When Li2NbOsO6 (R3) (-0.8% biaxial strain in the (0001) plane) is calculated with PBE, the volume is 10.5 Å3/atom.
When Ag2SbPS4 (C2/m) is calculated with PBEsol, the volume is 18.5 Å3/atom.
When LiCu7O4 (C2/m) is calculated with PBEsol, the harmonic mean of the directional hole effective masses is 0.425 m_0, the Hill shear modulus is 8.14 GPa, the Hill-averaged Young's modulus is 23.82 GPa, the Poisson's ratio (Hill) is 0.464 and the longitudinal sound velocity v_l (polycrystalline) is 4.584 km/s.
We ran PBEsol on Zn2HfSnO6 (R3) and found that its K_0 is 185 GPa.
When Fe2Co3Pd3 (Pmmm) is calculated with PBE, the DOS within ~0.2 eV of E_F is 0.876 states/eV per atom, the spin polarization P close to the Fermi level is -66.22 % and the maximum local spin moment is 3.056 Bohr magnetons.
We ran PET-OMat-S (machine-learned potential) on YbC6 (P63/mmc) (-0.75% biaxial strain in the (0001) plane) and found that its elastic strain energy is 2.829 meV atom⁻¹ and its average in-plane stress (tensile positive) is -6.177 GPa.
When LiPt7 (Fm-3m) (+0.8% uniaxial strain along [110]) is calculated with r2SCAN, the DOS within ~0.2 eV of E_F is 1.071 states/eV per atom, the elastic strain energy is 0.657 meV atom⁻¹ and the uniaxial stress (tension positive) is 1.788 GPa.
We ran r2SCAN on HfZr2TiO8 (Cmm2) (-4.5% biaxial strain in the (001) plane, other dimensions held) and found that its harmonic mean of the directional hole effective masses is 1.863 m_0, its elastic strain energy is 83.30 meV atom⁻¹ and its average in-plane stress (tensile positive) is -26.55 GPa.
When MoNb (P4/mmm) is calculated with PBE, the free-carrier plasma energy averaged over all directions is 8.111 eV, the ħω_p,ab is 7.974 eV, the c-axis Drude plasma frequency is 8.379 eV, the product of resistivity and electron mean free path, averaged over directions is 6.102 10⁻¹⁶ Ω m², the basal-plane ρλ is 6.304 10⁻¹⁶ Ω m² and the ρ × λ parallel to the c axis is 5.734 10⁻¹⁶ Ω m².
When ScVMo2 (P2/m) (+1.5% biaxial strain in the (010) plane) is calculated with PBEsol, the lowest q = 0 optical phonon frequency ν_opt (minus sign if imaginary) is 121.8 cm⁻¹.
When MoOS (F-43m) is calculated with PBE, the maximum local spin moment is 1.767 Bohr magnetons.
We ran PBE on Ni3Ag3Sn2 (Pmm2) (remark: doubtful: it includes the strain energy of another functional's geometry) and found that its enthalpy of formation is 0.09 eV per atom.
We ran MACE-MPA-0 (machine-learned potential) on Pb2HfGeN4 (Cm) (+3% uniaxial strain along [100]) and found that its elastic strain energy is 4.479 meV atom⁻¹ and its uniaxial stress (tension positive) is 2.799 GPa.
We ran HSE06@PBE on GaAl3N4 (P3m1) (+0.8% uniaxial strain along [0001]) and found that its theoretical E_g (direct) is 4.626 eV. When GaAl3N4 (alloy, P63mc) is measured, the band gap is 5.2 eV (film, doped, 295 K, photoluminescence).
We ran PBE on Sr2HfSnO6 (P4/mmm) and found that its theoretical E_g (direct) is 3.153 eV.
When SrSn6N8 (Imm2) is calculated with MACE-MPA-0 (machine-learned potential) (remark: without LO-TO splitting), the highest optical phonon frequency at Γ is 729 cm⁻¹.